Simulation summary

## Li3MoO3Br3 in R3
HSE06 results
theoretical lowest direct band-gap energy E_dir: 3.245 eV

## C8H5ClN4 in P-1
HSE06+D3(BJ) results
theoretical lowest direct band-gap energy E_dir: 4.074 eV
reciprocal of the direction-averaged inverse hole effective mass: 1.940 m_0

## Ti2N2S in Cmc21, ε_[001] = +1%, uniaxial
HISS results
theoretical lowest direct band-gap energy E_dir: 2.584 eV

## Cu2ZnSnS4 in Pmn21, under 12 GPa pressure
M08-HX results
theoretical lowest direct band-gap energy E_dir: 4.596 eV
median ħω of optical transitions: 10.03 eV

## Hg5ZnSe5Te in P3, +1% biaxial strain parallel to (0001)
r2SCAN50 results
theoretical lowest direct band-gap energy E_dir: 2.407 eV

## TlSbF4 in C2
HSE06 results
theoretical lowest direct band-gap energy E_dir: 5.112 eV

## C2H9N4O4Sb in Cc
HSE06+D3 results
theoretical lowest direct band-gap energy E_dir: 4.830 eV
reciprocal of the direction-averaged inverse hole effective mass: 2.447 m_0

## BaCu2Se2 in Pnma, +3% biaxial strain parallel to (001)
r²SCAN results
theoretical lowest direct band-gap energy E_dir: 0.956 eV
expt.: unstrained BaCu2Se2 (Pnma): band gap = 1.63 eV (diffuse reflectance)

## AgCNS in C2/c
evGW0@r2SCAN results
theoretical lowest direct band-gap energy E_dir: 4.195 eV

## Cu2InGaS4 in I-42m
r²SCAN results
theoretical lowest direct band-gap energy E_dir: 0.606 eV

## PbN3Cl in P21/m
LDA results
theoretical lowest direct band-gap energy E_dir: 2.767 eV

## TlSbF8 in Amm2
evGW0@r2SCAN results
theoretical lowest direct band-gap energy E_dir: 4.945 eV
median ħω of optical transitions: 14.42 eV

## PbMg2Cl6 in P-31m, shear strain of +3.38% between the [1-100] and [11-20] directions
HSE12s results
theoretical lowest direct band-gap energy E_dir: 5.276 eV
median ħω of optical transitions: 10.39 eV

## BiSbSi2O7 in C2
HSE06 results
theoretical lowest direct band-gap energy E_dir: 3.400 eV
median ħω of optical transitions: 9.158 eV

## H3GaNF3 in Aem2
HSE06@PBE results
theoretical lowest direct band-gap energy E_dir: 7.640 eV

## SiGe7 in P-4m2, -1.5% uniaxial strain along [001]
AM05 results
remark: doubtful: the gap is so narrow that the bands may be crossed or inverted
theoretical lowest direct band-gap energy E_dir: 0.247 eV